compound  space group  system  theory  remark  computed bandgap energy [eV]  experiment
Al3BP3Sb  Amm2  -  hybrid DFT (HSE06)  -  1.4  -
B3 zinc oxide  -  +1.5% uniaxial strain along [001]  hybrid DFT (HSE06)  -  2.2  unstrained ZnO (zinc blende, F-43m): band gap = 3.27 eV
Na2PtSe2  Cmc21  +1.2% uniaxial strain along [010]  DFT (r2SCAN)  -  1.2  -
NaAsSe2  R3m  -  TASK  -  1.2  NaAsSe2 (Pc): optical gap = 1.87 eV (roughly, from a Tauc plot that assumes a direct gap, at room temperature, by diffuse reflectance, on a powder)
CrPb2  P6222  -  hybrid DFT (HSE06)  not the ground state  0.0  -
GaAl4As2N3  C2  -  HISS+SOC  -  2.1  -
FrK4Br5  Immm  +3.6% uniaxial strain along [010]  hybrid DFT (HSE06)  -  5.2  -
Hf2PtSe3Te3  Cm  -2% uniaxial strain along [010]  HSE06+D3(BJ)  -  0.6  -